Computed values

Hf3Nb2Te10 [P-3m1], on the lattice of Hf3V2Te10 by PBE+D3(BJ) (remark: doubtful: the average over energy may be far from the value at the Fermi level itself, and can even change the other way) → DOS near E<sub>F</sub> (about ±0.4 eV) 0.451 states/eV per atom
ordered NbS<sub>0.5</sub>Se<sub>1.5</sub>, sheet by GGA-PBEsol → DOS near E<sub>F</sub> (about ±0.2 eV) 0.794 states/eV per atom
Nb<sub>2</sub>BiAgO<sub>7</sub> [I-4m2], 2.5 GPa by GGA-PBE → V/N 14.8 Å^3/atom
kesterite SnZnCu<sub>2</sub>S<sub>4</sub>, biaxially strained by +2% in the (001) plane by r²SCAN → strain energy 3.893 meV per atom, ⟨σ<sub>∥</sub>⟩ (tension positive) 1.619 GPa
MnAl [Pm-3m] by RPBE (remark: not the ground state; doubtful) → DOS near E<sub>F</sub> (about ±0.4 eV) 1.388 states/eV per atom
O3-LiCoO2, +3% [0001] uniaxial strain by revPBE → V/N 8.7 Å^3/atom; vs observed: unstrained LiCoO2 (R-3m): volume = 8.04 Å³/atom (298 K, diffraction)
ordered GaSb<sub>0.75</sub>P<sub>0.25</sub> [P-43m] by GGA-PBE → V/N 27.5 Å^3/atom
beta-LiAl [Fd-3m] by LDA → DOS near E<sub>F</sub> (about ±0.2 eV) 0.192 states/eV per atom, Fermi-surface average of v<sub>F</sub> 5.407 10⁵ m/s
Al<sub>2</sub>GaAs<sub>3</sub> [Imm2] by GGA-PBE → computed energy gap 1.45 eV
Co4GeSi3 [R3], +1% biaxial strain in the (10-10) plane by GGA-PBEsol → strain energy 2.741 meV per atom, ⟨σ<sub>∥</sub>⟩ (tension positive) 4.015 GPa
LiBiBr4, sheet, -0.5% biaxial strain in its plane by GLLB-SC (remark: doubtful) → hole effective mass (harmonic mean over directions) 1.075 m₀
ZnGeO<sub>2</sub> [Cm], in the unit cell of SnGeO<sub>2</sub> by rev-vdW-DF2 → hole effective mass (harmonic mean over directions) 1.418 m₀
ordered BiSbSe<sub>1.5</sub>Te<sub>1.5</sub> [Pm], biaxially strained by -0.5% in the (001) plane by HSE06 → computed energy gap 0.41 eV
ordered ZnS<sub>0.8</sub>Se<sub>0.2</sub> [Imm2] by SevenNet-0+D3(BJ) (machine-learned potential) (remark: without LO-TO splitting) → highest Γ-point phonon frequency 297 cm^-1
magnetite (Fe3O4) [Fd-3m] by optB86b-vdW → DOS near E<sub>F</sub> (about ±0.4 eV) 0.523 states/eV per atom, spin polarisation of the electronic states near the Fermi level -69.24 %, highest spin magnetic moment among all atomic sites 3.529 Bohr magnetons; vs observed: ordered moment = 3.7 μB (powder, for Fe, 298 K, B (octahedral) site, room temperature uncertain)
CSi<sub>3</sub> [P3m1] by GGA-PBEsol → DOS near E<sub>F</sub> (about ±0.2 eV) 0.252 states/eV per atom, Fermi-surface average of v<sub>F</sub> 5.785 10⁵ m/s
InP by GGA-PBE → unit cell dimension a 5.965 Å, theoretical density 4.564 g/cc, avg. NN distance r<sub>NN</sub> 2.583 Å; vs observed: a = 5.869 Å (cubic), density = 4810 kg/m³ (zincblende, 298 K)
SnS<sub>2</sub> [I-42d] by PBE+D3(BJ) → computed energy gap 1.64 eV; vs observed: SnS2 (hexagonal, P-3m1): band gap = 2.22 eV (300 K)
ordered Ga<sub>0.75</sub>Al<sub>0.25</sub>P<sub>0.5</sub>As<sub>0.5</sub> [Cm] by GW (G₀W₀@PBE) → computed smallest direct gap 1.849 eV
stannite HgCu<sub>2</sub>SiTe<sub>4</sub> [I-42m] by LDA (remark: doubtful: so small a gap may close between the k-points) → computed energy gap 0.10 eV
Ga<sub>2</sub>InScO<sub>6</sub> [P-3m1] by PBE0 → computed energy gap 4.54 eV
Cr<sub>2</sub>AgK<sub>3</sub>O<sub>8</sub> [P-3m1] by r²SCAN → computed smallest direct gap 2.306 eV
ZrSiTe [P4/nmm] by PET-OMat-S (machine-learned potential) → V/N 23.4 Å^3/atom; vs observed: volume = 21.58 Å³/atom (diffraction)
Nb<sub>3</sub>CN<sub>2</sub> [P-3m1], biaxially strained by +2.4% in the (0001) plane by GGA-PBEsol → V/N 10.9 Å^3/atom
Na4LiBr5 [I4/mmm] by r²SCAN → V/N 25.3 Å^3/atom
AlBaBO<sub>3</sub>F<sub>2</sub> [P-62c] by HSE06@PBE → computed energy gap 8.29 eV; vs observed: optical gap = 7.52 eV (UV absorption edge)
ordered Hf<sub>0.5</sub>Zr<sub>0.5</sub>C [Fd-3m] by RPBE (remark: doubtful: it includes the strain energy of another functional's geometry) → ΔE vs. R-3m order -0.025 meV per atom
ordered NbW<sub>0.5</sub>Mo<sub>0.5</sub> [Pmm2] by MACE-MPA-0 (machine-learned potential) → shear modulus (VRH average) 80.73 GPa, VRH-averaged elastic modulus E 219.4 GPa
delta3-MoN by PW91 → computed energy gap 0.00 eV; vs observed: band gap = 0 eV (a metal, no gap)
SnMgO<sub>2</sub> [Imma], under uniaxial strain of -1.2% in the [010] direction by LAK → effective mass of electrons 0.88 m₀
BiCu<sub>3</sub>P<sub>2</sub>Cl<sub>2</sub> [Fmm2] by PBE+D3 → ΔE<sub>f</sub> -0.15 eV atom⁻¹
GaAlNSb [R3m] by LDA → V/N 17.7 Å^3/atom